{"formula": "ordered TiSi0.5Ge0.5", "sg": "C2/m", "case": "[001], [010] shear strain component = +1.8%", "xc": "r²SCAN", "average nearest-neighbor distance ⟨dNN⟩ [Å]": 2.608, "shortest Si nearest-neighbour distance [Å]": 2.608, "largest Si–ligand distance in the first coordination shell [Å]": 2.928}
{"formula": "CrNiAs", "sg": "P-62m", "case": "biaxially strained by -3.6% in the (0001) plane", "xc": "PBE", "remark": "doubtful", "density of states N(E) averaged over approximately EF ± 0.2 eV [states/eV per atom]": 0.556, "strain-induced change in total energy [meV per atom]": 22.83}
{"formula": "Ti2TaVC4", "sg": "C2/m", "case": "biaxially strained by -1.5% in the (001) plane", "xc": "PBEsol", "unit-cell parameter a [Å]": 9.937, "lattice constant b [Å]": 2.998, "cell length c [Å]": 5.300, "density ρ [g/cm3]": 8.021, "average nearest-neighbor distance ⟨dNN⟩ [Å]": 2.111, "shortest Ti nearest-neighbour distance [Å]": 2.112}
{"formula": "HfZrNiP", "sg": "Pm", "xc": "PBE", "atomic volume [Å^3/atom]": 17}
{"formula": "Ga3As2Sb", "sg": "P3m1", "xc": "PBEsol", "elastic stiffness c44 [GPa]": 33.27, "isotropic Poisson ratio (VRH)": 0.253, "estimated Vickers hardness (empirical correlation) [GPa]": 5.492, "longitudinal sound velocity vl (polycrystalline) [km/s]": 4.511, "S-wave velocity of the polycrystalline material [km/s]": 2.595, "ΘD (elastic) [K]": 294.9}
{"formula": "Sb2Se2Te", "sg": "R-3m", "case": "-1% uniaxial strain along [1-100]", "xc": "PBE+D3(BJ)", "avg. transverse strain εT [%]": 0.337}
{"formula": "Ti8C5", "sg": "R-3m", "case": "+3% (0001) biaxial strain, out-of-plane dimension fixed", "xc": "r²SCAN", "average nearest-neighbor distance ⟨dNN⟩ [Å]": 2.147, "shortest C nearest-neighbour distance [Å]": 2.132, "largest C–ligand distance in the first coordination shell [Å]": 2.218}
{"formula": "L12 YPd3", "observed": "Debye temperature 312 K (polycrystal, calorimetric, low-temperature specific heat)", "xc": "PBEsol", "elastic stiffness c44 [GPa]": 80.49, "isotropic Poisson ratio (VRH)": 0.310, "longitudinal sound velocity vl (polycrystalline) [km/s]": 4.786, "S-wave velocity of the polycrystalline material [km/s]": 2.512, "ΘD (elastic) [K]": 327.4}
{"formula": "gold", "observed": "volume 16.88 Å³/atom (293 K, diffraction)", "xc": "PBE", "atomic volume [Å^3/atom]": 18}
{"formula": "Ag3CuI4", "sg": "R-3m", "xc": "PET-OMat-S (machine-learned potential)", "atomic volume [Å^3/atom]": 28}
{"formula": "ScInAlN3", "sg": "Imm2", "case": "+2.4% uniaxial deformation along [001]", "xc": "PBEsol", "unit-cell parameter a [Å]": 3.099, "lattice constant b [Å]": 4.424, "cell length c [Å]": 9.526, "density ρ [g/cm3]": 5.817, "average nearest-neighbor distance ⟨dNN⟩ [Å]": 2.135, "shortest Sc nearest-neighbour distance [Å]": 2.154}
{"formula": "ordered Al0.5Ga0.5N", "sg": "P4/mmm", "case": "+1% uniaxial deformation along [110]", "xc": "PBE+D3(BJ)", "static dielectric constant": 32}